First-principles data

Formula  Symmetry  System  Theory  Remark  Result  expt.
Pd2Au3Sb2Si3  P2/m  -  PET-OMat-S (machine-learned potential)  -  mean atomic volume 19 A^3/atom  -
IrPtSi2  Pmn2_1  (100) surface plane, 7.1 Å thick film  r²SCAN+rVV10  -  work function Φ 5.0 eV  -
TiMo3N4  P-6m2  neutral Mo vacancy (site 1 of 2), under +1.5% of biaxial strain in the (0001) plane, 32-atom cell, from the pure elements  MACE-MPA-0 (machine-learned potential)  -  formation energy E_f 1.0 eV  -
ordered MoSe0.5Te1.5  Pmm2  molybdenum-site bismuth (site 1 of 4), Bi doping level: 12.5%  rev-vdW-DF2  -  cell length a 3.475 Å; lattice constant b 13.92 Å; c-axis lattice parameter 6.275 Å; average distance from the dopant site to its 6 nearest neighbors 2.984 Å; volume change per atom 4.615 %  -
SnSb2Te4  -  neutral tellurium-site vacancy (6-fold site) in a sheet, 28-atom host supercell, chemical potentials taken from the elemental phases  PET-MAD-S 1.6 (machine-learned potential)  -  formation energy E_f 1.6 eV  -
Li3AlGa2S6  C2  two-dimensional structure, 1-layer-thick film  DFT (LDA)  doubtful: it includes the strain energy of another functional's geometry  cleavage energy Ecl 0.3 J/m^2  -
ordered RuGe0.75Si0.25  R3  neutral ruthenium on the silicon site, supercell of 32 atoms  DFT-r2SCAN  -  average outward breathing displacement of the defect's nearest neighbours 0.064 Å; maximum displacement of a host atom from its unrelaxed position 0.309 Å  -
gray As  R-3m  -  PW91  -  mean atomic volume 23 A^3/atom  volume = 21.53 Å³/atom (diffraction)
Ti3NbC2  Imm2  titanium-site tantalum (site 2 of 3), Ta doping level: 16.7%  WC  -  density of electronic states g(E) within roughly 0.4 eV on either side of the Fermi level 0.672 states/eV per atom  -
GeSb2STe3  R3m  germanium-site gold, 1 in every 4 substituted  SevenNet-0 (machine-learned potential)  doubtful: it includes the strain energy of another functional's geometry  substitution energy E_sub 0.2 eV  -
LaTaO4  C2/c  -  DFT-r2SCAN  -  mean atomic volume 14 A^3/atom  LaTaO4 (Cmc21): volume = 13.61 Å³/atom (diffraction)
BiTeI  P3m1  neutral hydrogen in an interstitial position, supercell of 27 atoms  r²SCAN+D3(BJ)  -  maximum displacement of a host atom from its unrelaxed position 0.201 Å  -